compound; space group; system; observed; functional; result
NbBi2O6; Pbca, #61; at 20 GPa; NbBi2O6 (Pbca): a = 5.426, b = 16.656, c = 5.428 Å (295 K, diffraction, on the paper's own axes); DFT (r2SCAN); "lattice constant a 5.271 Å; lattice constant b 5.133 Å; lattice constant c 15.33 Å; density 9.716 g/cm³; mean distance to the nearest neighbour 2.060 Å; shortest distance from Bi to its first shell of neighbours 2.214 Å"
NiAs-type ScTe; -; +1% isotropic strain within the (0001) plane; "unstrained ScTe (NiAs type, P63/mmc): a = 4.12, c = 6.748 Å; unstrained ScTe (hexagonal, P63/mmc): density 5.65 g/cm³ (298 K)"; DFT-PBEsol; "lattice constant a 4.083 Å; lattice constant c 6.861 Å; density 5.786 g/cm³; mean distance to the nearest neighbour 2.915 Å; shortest distance from Te to its first shell of neighbours 2.915 Å; longest distance from Te to its first shell of neighbours 2.915 Å"
MgZn3O4; Cm, #8; at 7.5 GPa; -; DFT-PBEsol; "lattice constant a 11.60 Å; lattice constant b 3.209 Å; lattice constant c 5.521 Å; density 5.228 g/cm³; mean distance to the nearest neighbour 1.937 Å; shortest distance from Zn to its first shell of neighbours 1.937 Å"
CaFeF4; I4/mcm, #140; -; -; DFT-PBEsol; "lattice constant a 5.331 Å; lattice constant c 10.61 Å; density 3.785 g/cm³; mean distance to the nearest neighbour 2.052 Å"
TiWN; Cm; -; -; DFT (r2SCAN); "lattice constant a 5.123 Å; lattice constant b 8.887 Å; lattice constant c 4.777 Å; density 11.26 g/cm³; mean distance to the nearest neighbour 2.077 Å; β of the conventional cell 90.24 °"
cuprite Cu2O; -; -; a = 4.28 Å (cuprite), density 6 g/cm³ (293 to 298 K); DFT-PBE; "lattice constant a 4.292 Å; density 6.009 g/cm³; mean distance to the nearest neighbour 1.859 Å"
LaScO3; P3m1, #156; -; LaScO3 (perovskite, Pnma): density 5.786 g/cm³ (from unit-cell volume); DFT-PBEsol; "lattice constant a 3.680 Å; lattice constant c 5.787 Å; density 5.674 g/cm³; mean distance to the nearest neighbour 2.177 Å"
Hf2PtNiSn2; R3m; +1.5% biaxial strain in the (0001) plane; -; DFT-PBEsol; "lattice constant a 4.434 Å; lattice constant c 21.16 Å; density 11.73 g/cm³; mean distance to the nearest neighbour 2.639 Å; shortest distance from Pt to its first shell of neighbours 2.712 Å; longest distance from Pt to its first shell of neighbours 2.734 Å"